PET-OMat-S (machine-learned potential) run on Cr3Au5 (space group Cmmm) (remark: not the ground state) finished: volume = 17.2 Å³/atom
PBEsol run on V (vanadium) (space group Pm-3n, no. 223) finished: volume = 13.2 Å³/atom; vs lab value: V (Im-3m): volume 13.85 Å³/atom (diffraction)
SevenNet-0 (machine-learned potential) run on Zr4HfWPd2Si8 (space group Cm) (remark: doubtful: it relaxed to a cell whose proportions differ from the given one's by over 8%) finished: volume = 16.3 Å³/atom
PET-OMat-S (machine-learned potential) run on Ga2Au8Sc (space group C2/m, no. 12) finished: volume = 18.0 Å³/atom
r2SCAN run on HgK2Cl4 (space group C2/m, no. 12) finished: volume = 29.1 Å³/atom; vs lab value: HgK2Cl4 (Pnma): volume 30.60 Å³/atom (diffraction)
r2SCAN run on AgYLaCa (space group P4mm, no. 99) finished: volume = 31.5 Å³/atom
PBEsol run on TiNb5Ta2C6 (space group Amm2) finished: volume = 12.1 Å³/atom
SevenNet-l3i5 (machine-learned potential) run on MnCu3O4 (space group Fmmm) finished: volume = 11.6 Å³/atom
r2SCAN run on CuLiMgSiSTe3 (space group P1, no. 1) finished: volume = 26.2 Å³/atom
r2SCAN run on TiSr6O8 (space group Fm-3m, no. 225) finished: volume = 16.9 Å³/atom
r2SCAN run on Pd2Yb (space group Fd-3m, no. 227) (remark: doubtful: two programs disagree under PBEsol) finished: volume = 18.1 Å³/atom
optPBE-vdW run on Co5RuGe2Si (space group Amm2) finished: volume = 12.1 Å³/atom
PBEsol run on ordered Hf0.5Zr0.5O2 (space group P4/nbm, no. 125) finished: volume = 10.9 Å³/atom
PBEsol run on Ni2CoFe (space group P-3m1, no. 164) finished: volume = 10.6 Å³/atom
r2SCAN+D3(BJ) run on NbPd2 (space group I4/mmm) finished: volume = 15.7 Å³/atom
BEEF-vdW run on ordered Si2Se0.25S0.75 (space group Cm, no. 8) finished: volume = 23.1 Å³/atom
PET-OMat-S (machine-learned potential) run on SnSc2N (space group P63/mmc, no. 194) finished: volume = 17.2 Å³/atom
HSE06 run on Al3NiPt2Zr2Hf (space group Amm2, no. 38) finished: volume = 16.9 Å³/atom
MACE-MPA-0 (machine-learned potential) run on CoIn6Bi2 (space group P-62m) finished: volume = 26.0 Å³/atom
PBEsol run on PtNb2 (space group I4/mcm, no. 140) finished: volume = 17.3 Å³/atom
rev-vdW-DF2 run on ZrHf5S2Se10 (space group P1, no. 1) finished: volume = 24.5 Å³/atom
PBEsol run on V3TiZr2N8 (space group Cm, no. 8) finished: volume = 9.7 Å³/atom
r2SCAN run on GaCuMn (space group P63/mmc, no. 194) finished: volume = 13.6 Å³/atom
SevenNet-0 (machine-learned potential) run on Co6BaAs4 (space group I4/mmm, no. 139) finished: volume = 16.2 Å³/atom
PET-MAD-S 1.6 (machine-learned potential) run on AgTeCl6 (space group Fm-3m, no. 225) finished: volume = 33.0 Å³/atom
PBEsol run on SnCdCuAgSe4 (space group C2, no. 5) finished: volume = 25.6 Å³/atom
SevenNet-0+D3(BJ) (machine-learned potential) run on CuYO2 (space group C2/m, no. 12) finished: volume = 15.4 Å³/atom
MACE-MPA-0 (machine-learned potential) run on ordered Sn0.375Ge0.625 (space group P-43m, no. 215) finished: volume = 27.4 Å³/atom
r2SCAN run on Ir4Mn (space group I4/m, no. 87) (remark: not the ground state) finished: volume = 14.1 Å³/atom
PBEsol run on AgPtO2 (space group P2/m, no. 10) finished: volume = 13.4 Å³/atom
PET-OMat-S (machine-learned potential) run on InZnMg (space group P-6m2, no. 187) finished: volume = 21.2 Å³/atom
HSE06 run on CoMo2Nb2Ti (space group I4/mmm, no. 139) finished: volume = 15.4 Å³/atom